MgAl2GeO6 (#146) by AM05 => mean electronic relative permittivity 3.426, long-wavelength refractive index (mean over directions) 1.851, birefringence (extraordinary less ordinary index) -0.022
TaIrSi (#216), biaxial ε_∥ = -0.75%, (001) plane by r²SCAN => calculated band gap 0.96 eV
MgZn4Te5 (I-4) by HSE => calculated band gap 2.40 eV
Zn2Mg2SeTe3 (R3m), -1% uniaxial strain along [11-20] by GW (G0W0 from r2SCAN) => calculated smallest direct gap 2.765 eV
MgZn2Cd4O7 (#44) by GGA-PBEsol => volume 14.1 Å³/atom
gamma-lithium aluminate by GGA-PBEsol => lowest optical phonon at the zone centre (negative if imaginary) 119.7 cm⁻¹, mean lattice thermal conductivity at 300 K 16.68 W/(m K), lattice thermal conductivity across the c axis at 300 K 15.31 W/(m K), lattice thermal conductivity along the c axis at 300 K 19.43 W/(m K), mean lattice thermal conductivity at 300 K with a single isotope of each element 16.80 W/(m K); vs lab value: thermal conductivity = 13.5 W/(m K) (300 K, experimental value quoted from Ortiz et al.)
Y2HfZn3 (C2/m) by GGA-PBEsol => volume 20.1 Å³/atom
ScTaP2 (#141) by r2SCAN+SOC => density of states within about 0.2 eV of the Fermi level 0.466 states/eV per atom
Zr2Ni2Si (Immm) by GGA-PBEsol (remark: without LO-TO splitting) => top optical phonon 414 cm-1
CdAs2 (I4122) by GGA-PBEsol => lowest optical phonon at the zone centre (negative if imaginary) 49.95 cm⁻¹, mean lattice thermal conductivity at 300 K 2.939 W/(m K), lattice thermal conductivity across the c axis at 300 K 2.175 W/(m K), lattice thermal conductivity along the c axis at 300 K 4.467 W/(m K), mean lattice thermal conductivity at 300 K with a single isotope of each element 2.955 W/(m K)
Sc6Al2O (Fm-3m) by r2SCAN+rVV10 => density of states within about 0.2 eV of the Fermi level 1.000 states/eV per atom
Te2O3F2 (#2) by RS-DDH => calculated smallest direct gap 5.572 eV